{"formula": "STeV", "sg": "P2/m", "xc": "DFT (LDA)", "near-Fermi-level density of states (DOS, window half-width ≈ 0.2 eV) [states/eV per atom]": 0.787, "largest on-site spin moment [μB]": 0.000}
{"formula": "C₂MoN₂Nb₃", "sg": "P3m1", "xc": "hybrid DFT (HSE06)", "remark": "doubtful: it includes the strain energy of another functional's geometry", "formation energy from the elements [eV/atom]": -0.78}
{"formula": "Al₃Co₄Ge", "sg": "Pmmm", "case": "-3% [001] uniaxial strain, lateral dimensions fixed", "xc": "DFT-PBEsol", "elastic strain energy [meV per atom]": 12.21, "σ_uniaxial (tensile > 0) [GPa]": -11.53}
{"formula": "B19 AuTi", "case": "-0.75% uniaxial deformation along [010]", "xc": "EAM (force field)", "volume per atom [Å^3/atom]": 17.9, "measured": "unstrained AuTi (Pm-3m): volume 17.23 Å³/atom (diffraction)"}
{"formula": "CsCl-type SrSe", "sg": "Pm-3m", "xc": "DFT (r2SCAN)", "calculated smallest direct gap [eV]": 1.847, "measured": "SrSe (NaCl type, Fm-3m): smallest direct gap 4.47 eV (single crystal, 2 K, direct gap at X point)"}
{"formula": "AsB₂P", "sg": "R3m", "case": "+1.2% (101̄0) biaxial strain", "xc": "DD-PBE0", "calculated energy band gap [eV]": 1.46}
{"formula": "tetragonal calcium titanate", "sg": "I4/mcm", "xc": "GW (G₀W₀@r2SCAN)", "calculated smallest direct gap [eV]": 3.986, "measured": "CaTiO3 (orthorhombic perovskite, Pnma): smallest direct gap 3.5 eV (Gamma-Gamma, approximate)"}
{"formula": "TaMoCo", "sg": "I4mm", "xc": "PBEsol+SOC", "near-Fermi-level density of states (DOS, window half-width ≈ 0.2 eV) [states/eV per atom]": 1.296, "largest on-site spin moment [μB]": 1.053, "largest absolute orbital contribution to an atom's magnetic moment [μB]": 0.084}
{"formula": "ordered Cd₀.₂₅Mg₀.₅Zn₀.₂₅S", "sg": "P3m1", "case": "30% unlike-species pairs, P3m1 ordering", "xc": "revTPSS", "remark": "doubtful: it includes the strain energy of another functional's geometry", "E_rel (reference: P3m1 ordering, 20% unlike pairs) [meV per atom]": -0.233}
{"formula": "AgAu₂Pb", "sg": "Cmc2₁", "xc": "TM", "volume per atom [Å^3/atom]": 19.9}
{"formula": "MoRh", "sg": "P4/mmm", "case": "-0.8% (001) biaxial strain", "xc": "DFT (r2SCAN)", "lattice parameter a [Å]": 2.706, "cell parameter along the c axis [Å]": 3.920, "crystal density [g cm⁻³]": 11.51, "average nearest-neighbor distance [Å]": 2.706, "shortest Rh nearest-neighbour distance [Å]": 2.706, "longest Rh–neighbour distance in the first coordination sphere [Å]": 2.739}
{"formula": "AlPt₅", "sg": "P4/mmm", "xc": "BEEF-vdW", "calculated energy band gap [eV]": 0.00}